Computed values

## PdTl2F6 [Fm-3m], -1.5% uniaxial strain along [110]
DFT-r2SCAN results
atomic volume: 17.3 A^3/atom

## Ga2S3 (gallium(III) sulfide) [C2/m]
DFT (LDA) results
atomic volume: 21.5 A^3/atom
measured: Ga2S3 (Cc): volume 21.34 Å³/atom (294 K, diffraction)

## SnGeSeTe [P4mm], at 1.5 GPa
MACE-MPA-0 (machine-learned potential) results
atomic volume: 27.5 A^3/atom

## SiSn [Pnnm]
GFN1-xTB (tight binding) results
atomic volume: 27.2 A^3/atom

## Zn3STe2 [Imm2]
DFT-HSE06 results
atomic volume: 25.7 A^3/atom

## Rb2LaBiS4 [P2/m]
r2SCAN0 results
atomic volume: 29.6 A^3/atom

## MgZn2O3 [Immm]
DFT (LDA) results
atomic volume: 10.2 A^3/atom

## Li2SiSe3 [Cc]
DFT-PBEsol results
atomic volume: 22.4 A^3/atom